RbPuP2S7 (P21/c): theory against experiment

### Volume
| source | value | notes |
|---|---|---|
| r2SCAN | 25.73 Å³/atom | calculated |
| expt. | 24.93 Å³/atom | diffraction |